Calculations on B2 GaRh with optB86b-vdW yield a N(E) within ~0.2 eV of EF of 0.433 states/eV per atom, a mean Fermi velocity ⟨vF⟩ of 4.624 10⁵ m/s, an isotropically averaged Drude plasma energy of 5.228 eV and a mean ρ0 × λ over crystal directions of 13.88 10⁻¹⁶ Ω m².

Experimentally, Al2Cu (I4/mcm) has a volume of 14.96 Å³/atom (diffraction). With OFR2, we obtain for theta-Al2Cu (I4/mcm) a volume per atom of 14.3 A^3/atom.

With HISS, we obtain for Ga₂AlMo₃Sb₃ (Fmm2, orthorhombic) (biaxially strained by -2.4% in the (100) plane) a theoretical band gap of 0.00 eV.

Measurements on unstrained Mn3Si (Fm-3m) find a volume of 11.67 Å³/atom (diffraction). With AM05, we obtain for Mn3Si (Fm-3m) (-2.4% uniaxial strain along [001]) a volume per atom of 10.6 A^3/atom.